Computed values

According to optB88-vdW, a neutral Cd-on-Zn antisite (site 1 of 3) in Cd2Zn3S3Se2 (space group Cm) (30-atom cell) has a calculated widest gap near the Fermi level of 0.649 eV and a calculated gap between filled and empty levels of 0.649 eV.
At the DFT-HSE06 level, Cd replacing Ti (site 1 of 2) in La2Ti2SiO9 (space group C2/m) (1/4 substitution) shows a calculated widest gap near the Fermi level of 2.338 eV, a calculated gap between filled and empty levels of 0.960 eV, a net spin moment of the cell of 2 μB and a largest spin moment on one atom of 0.569 μB.
At the DFT (LDA) level, ordered SrZr0.5Ti0.5O3 (space group C2/m) shows a calculated widest gap near the Fermi level of 2.524 eV and a calculated gap between filled and empty levels of 2.524 eV.
At the DFT-PBEsol level, Zn replacing Li in Li2Ba2ZrS5 (space group C2/m) (1/6 substitution) shows a calculated widest gap near the Fermi level of 0.971 eV and a calculated gap between filled and empty levels of 0.000 eV.
According to DFT-HSE06, Hf replacing Nb (site 2 of 2) in beta-BiNbO4 (1/4 substitution) has a calculated widest gap near the Fermi level of 2.538 eV, a calculated gap between filled and empty levels of 0.712 eV, a net spin moment of the cell of 1 μB and a largest spin moment on one atom of 0.198 μB. Measurements on BiNbO4 (P-1) find an optical gap of 3.36 eV (at an unstated temperature, by diffuse reflectance, on a polycrystal).
According to DFT-r2SCAN, Cs replacing Ba in BaSO4 (space group Pnma) (1/8 substitution) has a calculated widest gap near the Fermi level of 6.867 eV and a calculated gap between filled and empty levels of 0.000 eV.
According to DFT-PBEsol, a neutral Na-on-Li antisite in K2NaLiTe2 (space group P-4m2) (48-atom cell) has a calculated widest gap near the Fermi level of 2.204 eV and a calculated gap between filled and empty levels of 2.204 eV.
According to HISS, Nb substituting for Zr in a sheet of ZrTiI4 (1 in 6) (remark: doubtful) has a calculated widest gap near the Fermi level of 1.177 eV and a calculated gap between filled and empty levels of 1.177 eV.
At the PBE0 level, a neutral O vacancy (next to 2 Ge) in Sr2GeO4 (space group I4/mmm) (periodic cell with 35 atoms) shows a calculated widest gap near the Fermi level of 3.662 eV and a calculated gap between filled and empty levels of 3.662 eV.
At the DFT-HSE06 level, a neutral O vacancy (4-fold site) in LaAuO3 (space group P21/m) (periodic cell with 30 atoms) shows a calculated widest gap near the Fermi level of 3.171 eV and a calculated gap between filled and empty levels of 3.171 eV.
At the mBEEF level, I replacing Se (next to 2 Cu and 3 Sc) in ScCuSe2 (space group P2/m) (1/16 substitution) shows a calculated widest gap near the Fermi level of 0.717 eV and a calculated gap between filled and empty levels of 0.000 eV.
At the DFT-HSE06 level, ordered MoS0.5SeTe0.5 (space group R3m) shows a calculated widest gap near the Fermi level of 0.804 eV and a calculated gap between filled and empty levels of 0.804 eV.
According to r2SCAN+D3(BJ)-ATM, KAgO2 (space group Pmmm) has a calculated widest gap near the Fermi level of 0.980 eV and a calculated gap between filled and empty levels of 0.980 eV.
According to DFT-HSE06, the neutral O self-interstitial in Ca2BiTaO6 (space group R-3) (periodic cell with 30 atoms) (remark: doubtful: the cells may differ in a second way, such as a distortion that only some of them made, so their differences needn't come from the stated change) has a calculated widest gap near the Fermi level of 3.913 eV and a calculated gap between filled and empty levels of 3.913 eV.
At the DFT-HSE06 level, Ag substituting for Zn in Sr2ZnTeO6 (space group C2/m) (1 in 4) (remark: doubtful) shows a calculated widest gap near the Fermi level of 1.789 eV. Measurements on undoped Sr2ZnTeO6 (C2/m) find a band gap of 4.14 eV (powder, 298 K, diffuse reflectance).
According to r2SCAN+D3(BJ), 3R-InSe has a calculated widest gap near the Fermi level of 0.866 eV and a calculated gap between filled and empty levels of 0.866 eV. Experiment gives it a band gap of 1.29 eV (γ).
At the DFT-HSE06 level, Ag replacing Cd in Cd2OSe (space group I-42d) (1/16 substitution) (remark: doubtful: the step to a band edge, which was taken from another method's bands, may not hold here) shows a calculated widest gap near the Fermi level of 0.755 eV and a calculated gap between filled and empty levels of 0.755 eV.
According to DFT-HSE06, P replacing Cu in chalcopyrite CuAlTe2 (1/8 substitution) (remark: doubtful) has a calculated widest gap near the Fermi level of 0.525 eV and a calculated gap between filled and empty levels of 0.525 eV. Measurements on undoped CuAlTe2 (chalcopyrite, I-42d) find a band gap of 2.06 eV (300 K).
According to HSEsol, Ag2CuPTe4 (space group I-4) has a calculated widest gap near the Fermi level of 0.612 eV and a calculated gap between filled and empty levels of 0.612 eV.
According to DFT-HSE06, Cd replacing Hg (site 2 of 2) in Hg2Zn4S3Se3 (space group P3m1) (1/8 substitution) has a calculated widest gap near the Fermi level of 1.586 eV and a calculated gap between filled and empty levels of 1.586 eV.
According to DFT-HSE06, Mg2AgO6I (space group R3) (remark: doubtful) has a calculated widest gap near the Fermi level of 2.325 eV.
According to GW (G0W0@r2SCAN), tetragonal GeS2 (space group I-42d) has a calculated widest gap near the Fermi level of 3.976 eV and a calculated gap between filled and empty levels of 3.976 eV. In experiments on GeS2 (amorphous, glass), the optical gap is 3.2 eV (approximate).
According to DFT-HSE06, hexagonal GdInO3 has a calculated widest gap near the Fermi level of 3.413 eV, a calculated gap between filled and empty levels of 3.413 eV and a largest spin moment on one atom of 6.940 μB.
According to DFT-HSE06, C substituting for S (site 1 of 3) in AgCd2GaS4 (space group Pmn21) (1 in 16) (remark: doubtful) has a calculated widest gap near the Fermi level of 1.138 eV. Experiment gives undoped AgCd2GaS4 (Pmn21) a band gap of 2.28 eV (single crystal, 297 K, optical absorption edge).